Simulation summary

- A15 Ti3Pd, Ta at the Ti position, 1 of 24 replaced: PET-OMat-S (machine-learned potential) substitution energy E_sub 0.20 eV
- orthorhombic ordered Cs2CaCl2I0.5Br1.5 [#38]: HSE06 hybrid DFT a-axis length 7.721 Å, lattice parameter b 7.722 Å, cell parameter along the c axis 18.56 Å, crystal density 3.362 g/cm³, mean nearest-neighbour distance 3.079 Å, average distance from Ca to its 6 nearest neighbors 2.809 Å
- monoclinic ordered Sn1.5GeSi0.5N4 [#8], neutral antisite Si on the Sn sublattice (4-fold site), 28-atom supercell: DFT-LDA calculated widest DOS gap near the Fermi level EF 0.655 eV, calculated electronic gap between occupied and empty levels 0.655 eV
- monoclinic CsAuSe3 [#15], (0 0 1) face, 10.6 Å thick layer: HSE06 hybrid DFT calculated lowest direct bandgap 2.529 eV
- tetragonal ordered Cd0.8Hg0.2Se0.2Te0.8 [#82], P at the Te position, 1 of 12 replaced: r2SCAN meta-GGA a-axis length 10.18 Å, cell parameter along the c axis 6.388 Å, mean dopant–neighbour distance over the 4 closest atoms 2.503 Å, relative change in mean atomic volume -2.318 %
- tetragonal Ru4CoAl5 [#123], (1 0 1) face, 11.6 Å thick layer: N12 workfunction 3.69 eV
- PtAu3, (110) slab, film thickness ~8 Å, {100}-oriented with respect to the parent cubic axes: DFT-LDA workfunction 5.44 eV
- Sr2SbBr, (001) slab, t_film ≈ 10 Å, surface ∥ parent {100}_cubic, outermost Sb → P: WC conduction band minimum below the vacuum level 2.38 eV
- tetragonal Sc4HfPd5 [#123], (1 0 1) face, 12.8 Å thick layer: HSE06 hybrid DFT calculated energy gap 0.00 eV
- orthorhombic Ba2GaSe [#63], (1 0 0) face, 9.4 Å thick layer: r2SCAN meta-GGA mean nearest-neighbour distance 3.054 Å, vertical distance between the film's topmost and bottommost nuclei 7.818 Å, minimum nearest-neighbour distance 2.524 Å
- Ra2YMoO6 [Fm-3m], neutral H interstitial, 30-atom cell: rMS-RPBEl D(E) averaged from about 0.4 eV below to about 0.4 eV above EF 0.339 states/eV per atom
- Mg3Y2Cu [P63/mmc], (10-10) surface, 5.1 Å film: HSE06 hybrid DFT (remark: doubtful: it includes the strain energy of another functional's geometry) surface energy 0.93 J m-2
- Ca2Cu4Zn3Al [P-4m2], neutral Cu-on-Zn antisite (5-fold site), 30-atom cell, from the pure elements: optPBE-vdW (remark: doubtful: it includes the strain energy of another functional's geometry) defect formation enthalpy ΔHf 0.27 eV
- CdBr2 [P63mc], sheet, 4 layers: HSE06+D3 calculated energy gap 4.19 eV; vs experiment: bulk CdBr2 (R-3m): optical gap 4.96 eV (lowest exciton absorption band)
- rhombohedral Ta2NbAg6 [#166]: r2SCAN meta-GGA volume per atom 17.1 Å3/atom
- cubic Fe4Cu3CdO12 [#204]: HSE06 hybrid DFT (remark: doubtful) maximum local spin moment 3.677 Bohr magnetons
- rhombohedral Ca2HgI4 [#166]: DFT-LDA bulk modulus B 16 GPa
- orthorhombic Mg2Zn5O7 [#44], neutral vacant Zn site (site 3 of 3), 28-atom supercell: r2SCAN meta-GGA net spin magnetisation per cell 2 Bohr magnetons, maximum local spin moment 0.368 Bohr magnetons
- orthorhombic ordered Si0.5Sn0.5 [#44], neutral vacant Si site (site 4 of 5), supercell size: 30 atoms, chemical potential limit: Sn-rich: PET-OMAD-S (machine-learned potential) defect formation enthalpy ΔHf 1.35 eV
- Zr4PtSi [P4/mcc], (101) surface, 8.3 Å film: WC calculated energy gap 0.00 eV
- monoclinic ordered Mg0.25Zn0.75S0.875Se0.125 [#6], P at the S position (site 1 of 7), 1 of 14 replaced: r2SCAN+D3(BJ)-ATM (remark: doubtful) net spin magnetisation per cell 0.333 Bohr magnetons, maximum local spin moment 0.136 Bohr magnetons
- orthorhombic ScBiO3 [#62], (1 0 0) face, 8.8 Å thick layer: HSE06 hybrid DFT surface energy 0.87 J m-2
- cubic Pd7In [#225], Pb at the In position, 1 of 4 replaced: DFT-LDA substitution energy E_sub 0.69 eV
- tetragonal CeCoGe3 [#107], (1 0 0) face, 10.6 Å thick layer: HSE06 hybrid DFT (remark: doubtful: it includes the strain energy of another functional's geometry) surface energy 1.11 J m-2